DFT results

[HSE06 hybrid DFT] HfNbN2 (space group Pmmn): near-Fermi-level density of states (DOS, window half-width ≈ 0.2 eV) = 0.247 states/eV per atom
[vdW-DF] D019 TiAl3: near-Fermi-level density of states (DOS, window half-width ≈ 0.2 eV) = 0.610 states/eV per atom
[r2SCAN+SOC] Zr3TaC4 (space group Cmmm): near-Fermi-level density of states (DOS, window half-width ≈ 0.2 eV) = 0.195 states/eV per atom
[DFT (PBEsol)] KCO3 (space group R-3c) (remark: doubtful: the average over energy may be far from the value at the Fermi level itself, and can even change the other way): near-Fermi-level density of states (DOS, window half-width ≈ 0.2 eV) = 1.079 states/eV per atom
[WC+SOC] tetragonal Cu2PdZn4 (space group No. 139), lattice parameters set to Ir2PdZn4 values: near-Fermi-level density of states (DOS, window half-width ≈ 0.2 eV) = 0.376 states/eV per atom
[HSE06 hybrid DFT] hexagonal WCu5 (space group No. 189): near-Fermi-level density of states (DOS, window half-width ≈ 0.2 eV) = 0.309 states/eV per atom
[WC] cubic Zr3Rh (space group No. 223): near-Fermi-level density of states (DOS, window half-width ≈ 0.2 eV) = 1.309 states/eV per atom
[WC] orthorhombic AgCuAl2 (space group No. 25), lattice parameters set to AgCuZn2 values: near-Fermi-level density of states (DOS, window half-width ≈ 0.2 eV) = 0.217 states/eV per atom, average Fermi velocity = 7.530 10⁵ m/s
[HSE06 hybrid DFT] orthorhombic TaNbMo8 (space group No. 65), (001)-plane biaxial strain: +2%, cell clamped out of plane (remark: doubtful): near-Fermi-level density of states (DOS, window half-width ≈ 0.2 eV) = 0.356 states/eV per atom
[DFT-LDA] tetragonal PdSi2 (space group No. 140): near-Fermi-level density of states (DOS, window half-width ≈ 0.2 eV) = 0.359 states/eV per atom
[r2SCAN meta-GGA] cubic InLaPt4 (space group No. 216): near-Fermi-level density of states (DOS, window half-width ≈ 0.2 eV) = 0.437 states/eV per atom, intraband plasma frequency ω_p (isotropic average) = 3.186 eV, mean ρ_0 × λ over crystal directions = 19.84 10⁻¹⁶ Ω m²
[DFT-LDA] rhombohedral Ta2Ni3Rh (space group No. 166) (remark: doubtful: the average over energy may be far from the value at the Fermi level itself, and can even change the other way): near-Fermi-level density of states (DOS, window half-width ≈ 0.2 eV) = 1.131 states/eV per atom
[DFT (PBEsol)] cubic TaNbAl4 (space group No. 216): near-Fermi-level density of states (DOS, window half-width ≈ 0.2 eV) = 0.655 states/eV per atom, G_H = 92.96 GPa, Young's modulus (Voigt–Reuss–Hill average) = 231.6 GPa, elastic stiffness c11 = 294.3 GPa, elastic stiffness c12 = 80.73 GPa, elastic stiffness c44 = 84.74 GPa
[vdW-DF-cx] cubic ZnHfPtPd (space group No. 216): near-Fermi-level density of states (DOS, window half-width ≈ 0.2 eV) = 0.508 states/eV per atom, average Fermi velocity = 5.792 10⁵ m/s
[HSE06 hybrid DFT] Co2AgAl (space group P3m1), +1% uniaxial strain along [1-100]: near-Fermi-level density of states (DOS, window half-width ≈ 0.2 eV) = 0.188 states/eV per atom, DOS spin polarization near E_F = -1.85 %, largest single-site spin moment (m_max) = 2.346 μB, E(ε) − E(0) = 0.547 meV atom⁻¹, uniaxial stress (+ tensile, − compressive) = 1.336 GPa
[rev-vdW-DF2] tetragonal TiTa2Al4 (space group No. 139) (remark: doubtful: the average over energy may be far from the value at the Fermi level itself, and can even change the other way): near-Fermi-level density of states (DOS, window half-width ≈ 0.2 eV) = 0.410 states/eV per atom
[DFT (PBEsol)] tetragonal Hf3TiPd2 (space group No. 99), (001)-plane biaxial strain: -2.4%, cell clamped out of plane: near-Fermi-level density of states (DOS, window half-width ≈ 0.2 eV) = 0.647 states/eV per atom, E(ε) − E(0) = 22.26 meV atom⁻¹, average in-plane stress (σ_xx + σ_yy)/2 (tensile > 0) = -8.737 GPa
[r2SCAN meta-GGA] tetragonal LaZnSi (space group No. 119), lattice parameters set to LaAuSi values: near-Fermi-level density of states (DOS, window half-width ≈ 0.2 eV) = 0.590 states/eV per atom, intraband plasma frequency ω_p (isotropic average) = 2.702 eV, ω_p (basal plane) = 2.638 eV, ħω_p,c = 2.827 eV, mean ρ_0 × λ over crystal directions = 21.58 10⁻¹⁶ Ω m², ρ_0λ within the basal plane = 23.93 10⁻¹⁶ Ω m²
[r2SCAN+SOC] monoclinic Au2ZnSnS3Te (space group No. 8): near-Fermi-level density of states (DOS, window half-width ≈ 0.2 eV) = 0.108 states/eV per atom
[r2SCAN+SOC] hexagonal RbZn5 (space group No. 191): near-Fermi-level density of states (DOS, window half-width ≈ 0.2 eV) = 0.392 states/eV per atom
[r2SCAN meta-GGA] tetragonal CaRhNiGe2 (space group No. 119): near-Fermi-level density of states (DOS, window half-width ≈ 0.2 eV) = 0.593 states/eV per atom
[LDA (VWN)] orthorhombic CuZn2Al (space group No. 25): near-Fermi-level density of states (DOS, window half-width ≈ 0.2 eV) = 0.246 states/eV per atom, average Fermi velocity = 8.753 10⁵ m/s
[HSE06 hybrid DFT] orthorhombic PbGe (space group No. 51), lattice parameters set to SnGe values: near-Fermi-level density of states (DOS, window half-width ≈ 0.2 eV) = 0.136 states/eV per atom
[HSE06 hybrid DFT] Nb3In (space group P4/mmm): near-Fermi-level density of states (DOS, window half-width ≈ 0.2 eV) = 0.433 states/eV per atom
[DFT (PBEsol)] gupeiite (Fe3Si), -2.4% uniaxial deformation along [001], cell otherwise fixed: near-Fermi-level density of states (DOS, window half-width ≈ 0.2 eV) = 0.973 states/eV per atom, average Fermi velocity = 1.821 10⁵ m/s, DOS spin polarization near E_F = 28.40 %, largest single-site spin moment (m_max) = 2.435 μB, uniaxial stress (+ tensile, − compressive) = -7.956 GPa [lab value: unstrained Fe3Si (DO3 ordered, Fm-3m): ordered moment 1.35 μB (for Fe, polarized neutron diffraction)]
[DFT-LDA] trigonal In2GaTe2Se (space group No. 164), (11-20)-plane biaxial strain: +3%, cell clamped out of plane (remark: doubtful): near-Fermi-level density of states (DOS, window half-width ≈ 0.2 eV) = 0.419 states/eV per atom
[r2SCAN meta-GGA] Mo3Ru (space group Immm): near-Fermi-level density of states (DOS, window half-width ≈ 0.2 eV) = 0.887 states/eV per atom, average Fermi velocity = 4.478 10⁵ m/s
[HISS+SOC] monoclinic PdIn4Sb (space group No. 12): near-Fermi-level density of states (DOS, window half-width ≈ 0.2 eV) = 0.350 states/eV per atom
[BEEF-vdW] trigonal Al3N2P (space group No. 156): near-Fermi-level density of states (DOS, window half-width ≈ 0.2 eV) = 0.088 states/eV per atom, G_H = 68.47 GPa, Young's modulus (Voigt–Reuss–Hill average) = 173.7 GPa, elastic stiffness c11 = 213.1 GPa, elastic stiffness c12 = 59.66 GPa, elastic stiffness c13 = 71.21 GPa
[DFT (PBEsol)] tetragonal Ni3Cu (space group No. 123): near-Fermi-level density of states (DOS, window half-width ≈ 0.2 eV) = 1.339 states/eV per atom, average Fermi velocity = 2.277 10⁵ m/s, DOS spin polarization near E_F = -72.33 %, largest single-site spin moment (m_max) = 0.609 μB
[DFT-LDA] orthorhombic PtGe2 (space group No. 58), [001] axis strained uniaxially by +3.6%: near-Fermi-level density of states (DOS, window half-width ≈ 0.2 eV) = 0.437 states/eV per atom
[r2SCAN meta-GGA] orthorhombic Ta3Nb5Au2 (space group No. 38), at 8 GPa: near-Fermi-level density of states (DOS, window half-width ≈ 0.2 eV) = 0.840 states/eV per atom